Calculated properties

| Formula | Symmetry | observed | Method | Remark | Result |
|---|---|---|---|---|---|
| O₅SrTi₂ | Cmcm, no. 63 | - | HSE06 | - | theoretical lowest direct bandgap 3.93 eV; theoretical Eg (with SOC) 3.92 eV |
| Ag₂CsP₂Rb₃ | Pm, no. 6 | - | HSE06 | - | theoretical lowest direct bandgap 1.69 eV; theoretical Eg (with SOC) 1.69 eV |
| F₈Sn₂Th | C2/m, no. 12 | - | r2SCAN+rVV10 | - | theoretical lowest direct bandgap 4.91 eV; theoretical Eg (with SOC) 4.66 eV |
| K₂LiNbO₄ | C2/m, no. 12 | - | HSE06 | - | theoretical lowest direct bandgap 5.80 eV; theoretical Eg (with SOC) 5.80 eV |
| ullmannite-type IrSSb | - | - | GW (G0W0 from r2SCAN) | - | theoretical lowest direct bandgap 2.19 eV; Z_VBM 0.78; Z(CBM) 0.79; theoretical Eg (with SOC) 1.92 eV; theoretical minimum direct band gap with spin-orbit coupling 2.06 eV |
| 3R-Se₂W | R3m, no. 160 | Se2W (2H, P63/mmc): smallest direct gap = 1.71 eV (77 K, A exciton transition energy, exciton binding not added), band gap = 1.3 eV (time-resolved ARPES) | HSE06 | - | theoretical lowest direct bandgap 2.03 eV; theoretical Eg (with SOC) 1.36 eV; theoretical minimum direct band gap with spin-orbit coupling 1.69 eV |
| Br₈Mg₃Tl₂ | C2/m, no. 12 | - | HSE06 | - | theoretical lowest direct bandgap 4.64 eV; theoretical Eg (with SOC) 4.24 eV; theoretical minimum direct band gap with spin-orbit coupling 4.24 eV |
| O₂W | Fm3̄m, no. 225 | - | HSE06 | - | theoretical lowest direct bandgap 3.82 eV |
| Br₂Pd | C2/c, no. 15 | - | HSE06 | - | theoretical lowest direct bandgap 2.32 eV; theoretical Eg (with SOC) 1.84 eV |
| ReTe₂ | P1̄, no. 2 | - | GW (G0W0 from r2SCAN) | - | theoretical lowest direct bandgap 1.20 eV; Z_VBM 0.77; Z(CBM) 0.76; theoretical Eg (with SOC) 0.91 eV; theoretical minimum direct band gap with spin-orbit coupling 1.13 eV |
| Ag₃Br₂Cl₆Mn | C2/m, no. 12 | - | HSE06 | - | theoretical lowest direct bandgap 0.84 eV |
| AuO₂Rh | P6₃/mmc, no. 194 | - | HSE06 | - | theoretical lowest direct bandgap 2.55 eV; theoretical Eg (with SOC) 1.63 eV; theoretical minimum direct band gap with spin-orbit coupling 2.39 eV |
| Na2SO4 | Cmcm | - | HSE06 | - | theoretical lowest direct bandgap 7.33 eV; theoretical Eg (with SOC) 7.10 eV |
| LiO₃RbTi | Cmcm, no. 63 | - | HSE06 | - | theoretical lowest direct bandgap 5.21 eV; theoretical Eg (with SOC) 5.13 eV |
| Ba₂Sb₂Zn | Ibam, no. 72 | - | r2SCAN+rVV10 | - | theoretical lowest direct bandgap 0.72 eV; theoretical Eg (with SOC) 0.36 eV |
| O₄SrY₂ | Fd3̄m, no. 227 | O4SrY2 (Pnma): band gap = 6.1 eV (vacuum-ultraviolet reflectance) | HSE06 | - | theoretical lowest direct bandgap 5.54 eV; theoretical Eg (with SOC) 5.28 eV |
| C₁₆H₂₄MnN₆O₁₀S₄ | P1̄, no. 2 | - | HSE06 | - | theoretical lowest direct bandgap 3.48 eV |
| CsInGeCl6 | P312 | - | HSE06 | - | theoretical lowest direct bandgap 4.14 eV; theoretical Eg (with SOC) 3.94 eV |
| Cs₂RhS₄V | Fddd, no. 70 | - | HSE06 | - | theoretical lowest direct bandgap 1.49 eV |
| Be₄Li₂O₆Sr | P4/ncc, no. 130 | - | HSE06 | - | theoretical lowest direct bandgap 7.28 eV; theoretical Eg (with SOC) 7.25 eV |
| Ti2Fe2Ru2GaAl | P-4m2 | - | HSE06 | - | theoretical lowest direct bandgap 0.64 eV |
| Cs₃Pr₂SmTe₆ | C2/m, no. 12 | - | HSE06 | 4f levels left out | theoretical lowest direct bandgap 2.42 eV; theoretical Eg (with SOC) 1.60 eV; theoretical minimum direct band gap with spin-orbit coupling 2.30 eV |
| S₂Se₄W₃ | P6̄m2, no. 187 | - | HSE06 | - | theoretical lowest direct bandgap 1.14 eV; theoretical Eg (with SOC) 0.82 eV; theoretical minimum direct band gap with spin-orbit coupling 0.82 eV |
| K2NiFe(CN)6 | Fm-3m | - | r²SCAN | - | theoretical lowest direct bandgap 3.16 eV |